Simulation summary

crystal	space group	case	theory	remark	result	observed
14H-silicon carbide	-	biaxial ε∥ = -2.4%, (0001) plane	DFT-PBEsol	-	lattice parameter a 3.011 Å; lattice constant c 35.51 Å; D_calc 3.345 g cm⁻³; mean nearest-neighbour distance 1.856 Å; minimum first-shell coordination distance d_min of C 1.855 Å; maximum first-shell C–neighbour separation r_max 1.889 Å	unstrained SiC (P3m1): a = 3.08, c = 35.277 Å (diffraction); unstrained SiC (hexagonal, P63mc): density = 3.17 g/cm³ (single crystal)
Al3Mn6TaAs3	P-6m2, hexagonal	biaxial ε∥ = -1.2%, (0001) plane	MACE-MPA-0 (machine-learned potential)	-	E(ε) − E(0) 2.312 meV atom⁻¹; mean in-plane stress (negative in compression) -2.256 GPa	-
cubic perovskite calcium ruthenium trioxide	-	-	DFT-PBE	-	mean atomic volume 12.1 Å3/atom	CaRuO3 (Pnma): volume = 11.29 Å³/atom (diffraction)
ordered ZrSi0.5Ge0.5	Immm, orthorhombic	-	DFT-PBE	-	mean atomic volume 18.9 Å3/atom	-
MgCd2F6	P-3m1, trigonal	-	GW (G0W0 from PBEsol)	-	theoretical Eg^dir 6.791 eV	-
BiAuCu2	F-43m, cubic	-	DFT-PBE	without LO-TO splitting	highest-frequency Γ mode without LO–TO splitting 88 cm⁻¹	-
PtNi5	Cmmm	+2% uniaxial strain along [001]	MACE-MPA-0 (machine-learned potential)	-	E(ε) − E(0) 2.385 meV atom⁻¹; tension-positive uniaxial stress 3.330 GPa	-
WTeO6	-	nanosheet	DFT-PBE	doubtful	work function Φ 8.77 eV	-
CoMgF4	Cmmm, orthorhombic	-	vdW-DF-cx	-	largest local magnetic moment (spin contribution) 2.671 μ_B	-
lonsdaleite germanium	-	-	DFT-PBE	-	D_calc 5.033 g cm⁻³; mean nearest-neighbour distance 2.493 Å; lattice parameter a 4.065 Å; lattice constant c 6.696 Å; shortest interatomic distance involving Ge 2.493 Å	Ge (P63/mmc): a = 3.986, c = 6.577 Å (nanostructure, synchrotron X-ray diffraction); Ge (diamond, Fd-3m): density = 5.35 g/cm³ (293 K)
In3PAs2	Pmm2	-2% biaxial strain in the (001) plane	DFT-r2SCAN	-	maximum first-shell P–neighbour separation r_max 2.563 Å; lattice strain perpendicular to the (001) planes 2.148 %	-
MoWS2Se2	P-6m2, hexagonal	biaxial ε∥ = +1.5%, (0001) plane	PBE+D3(BJ)	-	mean atomic volume 19.0 Å3/atom	-